Q: What does r²SCAN+U give for Mn2WO5 (space group P-1, no. 2)?
A: The density is 6.50 g/cm^3 and the energy above the convex hull of competing phases is 13 meV per atom.

Task: estimate the r²SCAN result for LaOsO4 (space group P2_1/c, no. 14).
Answer: cell volume per atom 13.2 Å^3/atom

Task: estimate the r²SCAN+U result for Mo3ReO12 (space group P1, no. 1).
Answer: modulus of elasticity in shear 56.5 GPa and Young modulus 115 GPa

Task: estimate the r²SCAN+rVV10 result for CuNiGa2S4 (space group Pc).
Answer: density 4.38 g/cm^3, energy above the convex hull of competing phases 134 meV per atom, atomisation energy per atom 3.99 eV per atom and DOS at E_F 0.03 per eV per atom

Q: What does r²SCAN give for ZrTi3Mn4Fe4 (space group R3m, no. 160)?
A: The enthalpy of formation is -0.15 eV per atom.

Q: What does r²SCAN give for LuRhO3 (space group Pnma, no. 62) (no spin)?
A: The enthalpy of formation is -2.41 eV per atom.
In experiments on LuRhO3 (Pnma), the formation enthalpy is -1180 kJ/mol (at 298 K, by a solid-electrolyte electrochemical cell).

Task: estimate the r²SCAN+U result for Co2TaO5 (space group P-1, no. 2).
Answer: cell volume per atom 10.9 Å^3/atom

Q: What does r²SCAN give for Tc3Rh (space group P63/mmc)?
A: The calculated bandgap is 0.00 eV.

Task: estimate the r²SCAN+rVV10 result for AcAgCdSb2 (space group P3m1, no. 156).
Answer: density 7.70 g/cm^3, energy above the convex hull of competing phases 46 meV per atom and atomisation energy per atom 3.42 eV per atom

Q: What does r²SCAN+rVV10 give for Be3Sb2P4 (space group P-1, no. 2)?
A: The density is 3.74 g/cm^3, the energy above the convex hull of competing phases is 55 meV per atom and the atomisation energy per atom is 3.73 eV per atom.

Task: estimate the r²SCAN+rVV10 result for HgSnSe (space group Cmme, no. 67).
Answer: cell volume per atom 26.6 Å^3/atom

Task: estimate the r²SCAN result for BeB9O13(OH)3 (space group P1, no. 1).
Answer: K_0 149 GPa

Task: estimate the r²SCAN+rVV10 result for AgGaSn2Bi4 (space group P2_1/m, no. 11).
Answer: cell volume per atom 29.7 Å^3/atom

Q: What does r²SCAN give for W4Ge3 (space group I4/mmm, no. 139)?
A: The enthalpy of formation is 0.25 eV per atom.

Q: What does r²SCAN give for FeNi2Ge2 (space group Cm, no. 8)?
A: The cell volume per atom is 13.3 Å^3/atom.

Task: estimate the r²SCAN+rVV10 result for NpPd2Sb (space group Pnma, no. 62).
Answer: enthalpy of formation -0.74 eV per atom

Q: What does r²SCAN give for Ni3Cu4Si6 (space group P-4m2, no. 115) (no spin)?
A: The density is 6.00 g/cm^3, the atomisation energy per atom is 4.50 eV per atom and the DOS at E_F is 0.289 per eV per atom.

Q: What does r²SCAN give for the (021) facet of Pb2HgF6 (space group Cmce, no. 64)?
A: The surface energy is 0.32 J m-2.

Task: estimate the r²SCAN+rVV10 result for ordered HgTe0.75S0.25 (space group P-43m, no. 215).
Answer: density 7.82 g/cm^3, energy above the convex hull of competing phases 33 meV per atom, atomisation energy per atom 1.84 eV per atom and DOS at E_F 0.01 per eV per atom

Task: estimate the r²SCAN+U result for RbFeSiO4 (space group P31c, no. 159).
Answer: largest site-resolved magnetic moment 3.82 Bohr magnetons, saturation magnetisation μ_0M_s 0.00 T and energy by which FM order is favored over the best competing order -9 meV per magnetic atom

Task: estimate the r²SCAN+rVV10 result for Ni2CrSe3 (space group Pmmn, no. 59).
Answer: enthalpy of formation -0.41 eV per atom

Q: What does r²SCAN give for LuZrMnB6 (space group Pbam, no. 55)?
A: The K_0 is 236 GPa.

Task: estimate the r²SCAN+U result for SrBiMnFeO6 (space group R3, no. 146).
Answer: K_0 155 GPa

Q: What does r²SCAN+rVV10 give for ZrCoNi2P (space group Pmm2, no. 25)?
A: The enthalpy of formation is -0.74 eV per atom.